compound  space group  case  experiment  theory  remark  result
PtCu3Al4 intermetallic  Im-3m, No. 229  -  -  HISS  -  electronic density of states near the Fermi level (within about 0.2 eV) 0.157 states/eV per atom
Ni2CoCuIn8 intermetallic  P422, No. 89  -  -  DFT-r2SCAN  -  bulk modulus 80 GPa
Zn2Hg2STe3  R3m  -  -  Stillinger-Weber (force field)  -  atomic volume 28.7 Å³/atom
C4Cl3CoO4Ge  R3, No. 146  at 2 GPa  -  PBEsol+DMFT  -  calculated band-gap energy 3.13 eV
V2MoO8  Cmm2  +0.75% uniaxial strain along [100]  unstrained V2MoO8 (Cmm2): volume 13.18 Å³/atom (diffraction)  DFT-PBEsol  -  atomic volume 13.0 Å³/atom
HfPdCu  I4mm  -1.5% biaxial strain in the (110) plane  -  DFT-PBEsol  -  atomic volume 15.3 Å³/atom
Mg2Al intermetallic  Cmcm, No. 63  -  -  OFR2  -  energy difference ΔE with respect to the C2/c phase 1.69 meV per atom
Hg3Cd2S5  R3m  -  -  LAK  doubtful: it includes the strain energy of another functional's geometry  formation energy per atom -0.27 eV/atom
Ti2VSi3 (titanium vanadium silicide)  Amm2, No. 38  -0.5% biaxial strain in the (010) plane  -  AM05  -  electronic density of states near the Fermi level (within about 0.2 eV) 0.658 states/eV per atom; elastic strain energy 0.477 meV per atom; average in-plane stress (σ_xx + σ_yy)/2 (tensile > 0) -1.123 GPa
Ba6ZrO8 (barium zirconium oxide)  Fm-3m, No. 225  +2.25% shear strain between [110] and [001]  -  DFT-PBEsol  -  elastic strain energy 1.281 meV per atom; shearing stress (τ) 0.907 GPa
Pb4SO7  R3  -  -  DFT-r2SCAN  -  electronic density of states near the Fermi level (within about 0.4 eV) 0.453 states/eV per atom
Ta2Mn2Cr3Ru  Pmmm  -  -  PBEsol+SOC  doubtful  electronic density of states near the Fermi level (within about 0.2 eV) 0.696 states/eV per atom; maximum spin magnetic moment on a single atom 2.863 μ_B; largest single-atom μ_orb (magnitude) 0.027 μ_B
YZr2Au3  P4/mmm  -  -  DFT-r2SCAN  -  atomic volume 21.0 Å³/atom
MgV2O5  Cmcm  -  -  HSE06+BSE  -  binding energy of the lowest zero-momentum exciton 2.608 eV; photon energy of the first optically allowed exciton resonance 2.862 eV
Pt5PdCo6 intermetallic  Immm, No. 71  +1.6% biaxial strain in the (001) plane  -  DFT-PBEsol  -  net spin moment 1.12 μ_B/atom
Sr2Cd2As3 (strontium cadmium arsenide)  C2/m, No. 12  -  -  DFT-r2SCAN  -  average electron effective mass 0.17 m_e